DFT results

Crystal; Space group; experiment; Theory; Remark; Result
Ba2CoSbO6; I4/mmm; -; r2SCAN+U; -; magnetic moment 0.00 Bohr magnetons per atom
alpha-copper pyrovanadate; -; -; a study of an altermagnet's splitting in HSE06 (with r2SCAN's k-mesh correction); from a coarse k-mesh; mean altermagnetic spin-splitting energy calculated with the HSE06 hybrid functional 0.015 eV
Co2Mn3F10; C2; -; r2SCAN+U; -; magnetic moment 0.07 Bohr magnetons per atom
SrAcS2F; P4/nmm; -; r2SCAN+rVV10; -; cell volume per atom 23.4 Å3/atom
CuBe2F6; C2/m; -; r2SCAN meta-GGA; -; cell volume per atom 13.3 Å3/atom
rubidium tin bromide; R3c; -; r2SCAN+rVV10; -; "density ρ 4.01 g/cc; ΔE vs. competing phases 37 meV atom⁻¹; cohesive energy per atom 3.05 eV per atom"
RaBaPo2Te2; C2; -; r2SCAN+rVV10; -; "density ρ 6.92 g/cc; cohesive energy per atom 3.58 eV per atom"
NaNb3Se6; P6322; -; r2SCAN+rVV10; -; theoretical energy band gap 0.00 eV
rock-salt NaBr; Fm-3m; density = 3.2 g/cm³ (NaCl structure), cohesive energy = 3.04 eV per atom (NaCl structure); DFT (PBE); -; "density ρ 3.11 g/cc; ΔE vs. competing phases -1056 meV atom⁻¹; cohesive energy per atom 2.81 eV per atom"
RbBaCuC4; I4mm; -; HSE06 hybrid DFT; -; E_form 0.23 eV per atom
CoNbF6; Fm-3m; -; DFT (PBE); -; E_form -2.57 eV per atom
AgCoF3; Imma; -; r2SCAN meta-GGA; -; "density ρ 5.98 g/cc; ΔE vs. competing phases 11 meV atom⁻¹; cohesive energy per atom 3.86 eV per atom"
VReCl6; Pnnm; -; r2SCAN+U; -; E_form -1.09 eV per atom
CeCuGe; P63/mmc; -; r2SCAN meta-GGA; -; "density ρ 7.22 g/cc; ΔE vs. competing phases -65 meV atom⁻¹; cohesive energy per atom 4.61 eV per atom; density of states at the Fermi level 0.29 per eV per atom"
Li3ScTiS5; Cm; -; vdW-DF3-opt2; -; cell volume per atom 16.6 Å3/atom
Mg5Si2Te; P4/nmm; -; r2SCAN+rVV10; -; cell volume per atom 23.8 Å3/atom
KBF4; P4/n; -; r2SCAN meta-GGA; -; optical dielectric constant calculated with r2SCAN 1.85
9R-barium manganite; R-3m; -; r2SCAN meta-GGA; -; theoretical energy band gap 2.47 eV
MnCo3C; Pm-3m; -; r2SCAN meta-GGA; -; magnetic moment 1.54 Bohr magnetons per atom
Ag5Pb2O6; P-3m1; Ag5Pb2O6 (P-31m): volume = 15.03 Å³/atom (diffraction); r2SCAN meta-GGA; -; cell volume per atom 17.6 Å3/atom
Rb2CrSnCl6; I4/mmm; -; r2SCAN+U+rVV10; -; "density ρ 3.21 g/cc; density of states at the Fermi level 0.047 per eV per atom"
Tl2BiF5; P2_1/m; -; HSE06 hybrid DFT; -; theoretical smallest direct band-gap energy Eg,dir 4.49 eV
LaPtGaSi2; I4mm; -; r2SCAN meta-GGA; -; "density ρ 8.03 g/cc; cohesive energy per atom 5.24 eV per atom; density of states at the Fermi level 0.333 per eV per atom"
CaPtGe3; I4mm; -; r2SCAN meta-GGA; -; "density ρ 7.60 g/cc; ΔE vs. competing phases 38 meV atom⁻¹; cohesive energy per atom 4.47 eV per atom; density of states at the Fermi level 0.28 per eV per atom"